Simulation summary

TiGeN2O [Cc] | hybrid DFT (HSE06) (remark: without LO-TO splitting) | maximum zone-center phonon frequency (no LO-TO splitting) 915 cm⁻¹
Nb4InZnC2 [P-6m2] | MACE-MPA-0 (machine-learned potential) (remark: without LO-TO splitting) | maximum zone-center phonon frequency (no LO-TO splitting) 511 cm⁻¹
Pt5Au [P4/mmm], +2.4% biaxial strain parallel to (001), zero out-of-plane strain | BEEF-vdW (remark: without LO-TO splitting) | maximum zone-center phonon frequency (no LO-TO splitting) 153 cm⁻¹
NbCo5 [P-62m] | DFT (r2SCAN) (remark: doubtful; without LO-TO splitting) | maximum zone-center phonon frequency (no LO-TO splitting) 245 cm⁻¹
wulfenite (lead(II) molybdate), under 6 GPa pressure | DFT-PBEsol (remark: without LO-TO splitting) | maximum zone-center phonon frequency (no LO-TO splitting) 876 cm⁻¹ [measured: PbMoO4 (I41/a) at ambient pressure: highest zone-centre phonon = 866 cm⁻¹ (powder, Raman)]
Ta2NiAu [P4mm] | SevenNet-0 (machine-learned potential) (remark: doubtful: it relaxed to a cell whose proportions differ from the given one's by over 8%; without LO-TO splitting) | maximum zone-center phonon frequency (no LO-TO splitting) 184 cm⁻¹
LiRh2In [Fm-3m] | DFT (r2SCAN) (remark: without LO-TO splitting) | maximum zone-center phonon frequency (no LO-TO splitting) 377 cm⁻¹
BeZn4Se2Te3 [Cm] | PBE0 (remark: without LO-TO splitting) | maximum zone-center phonon frequency (no LO-TO splitting) 480 cm⁻¹
La2W4SiGe3C2 [I4mm] | DFT-PBEsol (remark: without LO-TO splitting) | maximum zone-center phonon frequency (no LO-TO splitting) 741 cm⁻¹
NiAs-type niobium monosulfide | DFT (r2SCAN) (remark: without LO-TO splitting) | maximum zone-center phonon frequency (no LO-TO splitting) 379 cm⁻¹
TiRhSi [Pnma] | DFT (r2SCAN) (remark: without LO-TO splitting) | maximum zone-center phonon frequency (no LO-TO splitting) 417 cm⁻¹
In2Al2PSb3 [P-4m2] | PET-OMAD-S (machine-learned potential) (remark: without LO-TO splitting) | maximum zone-center phonon frequency (no LO-TO splitting) 333 cm⁻¹
Cd5ZnSe6 [P3m1] | DFT-PBEsol (remark: without LO-TO splitting) | maximum zone-center phonon frequency (no LO-TO splitting) 222 cm⁻¹
Zn2N [Pnnm], on the lattice of Co2N | DFT (r2SCAN) (remark: without LO-TO splitting) | maximum zone-center phonon frequency (no LO-TO splitting) 720 cm⁻¹
In2GaAlP4 [P3m1], under 8 GPa pressure | PET-MAD-S 1.6 (machine-learned potential) (remark: without LO-TO splitting) | maximum zone-center phonon frequency (no LO-TO splitting) 488 cm⁻¹
Ba2MgIn3 [Cm] | hybrid DFT (HSE06) (remark: without LO-TO splitting) | maximum zone-center phonon frequency (no LO-TO splitting) 215 cm⁻¹